S2 Se2 Sn1 Ti1 (No. 156), at 8 GPa by DFT-LDA → cell volume per atom 18.9 Å^3/atom
Al3 Ir1 Nb2 (No. 194) by r²SCAN → cell volume per atom 15.5 Å^3/atom
Cs1 Na2 S4 Ta1 (No. 121) by DFT-LDA → cell volume per atom 27.2 Å^3/atom
rocksalt cadmium(II) sulfide by SevenNet-0 (machine-learned potential) → cell volume per atom 20.9 Å^3/atom [measured: CdS (F-43m): volume = 24.81 Å³/atom (diffraction)]
Ca2 Cr1 Mo1 O8 (No. 119) by GGA-PBEsol → cell volume per atom 14.2 Å^3/atom
Pt1 S6 Sn1 Zr1 (No. 156) by optPBE-vdW → cell volume per atom 22.5 Å^3/atom
As1 Mg2 P3 Si2 (No. 5) by GGA-PBEsol → cell volume per atom 21.3 Å^3/atom
Ba1 Na2 P2 (No. 139) by DFT-LDA → cell volume per atom 23.5 Å^3/atom
Hg3 Mg1 S3 Te1 (No. 31) by HSEsol → cell volume per atom 26.4 Å^3/atom
As1 Ga5 P1 Sb3 (No. 160) by BEEF-vdW → cell volume per atom 27.4 Å^3/atom
In2AsN (P4/mmm) by PET-OMat-S (machine-learned potential) → cell volume per atom 18.9 Å^3/atom
C40 VSi2 (P6222), +1% biaxial strain in the (11-20) plane by MS0 → cell volume per atom 12.8 Å^3/atom [measured: unstrained VSi2 (P6422): volume = 12.82 Å³/atom (diffraction)]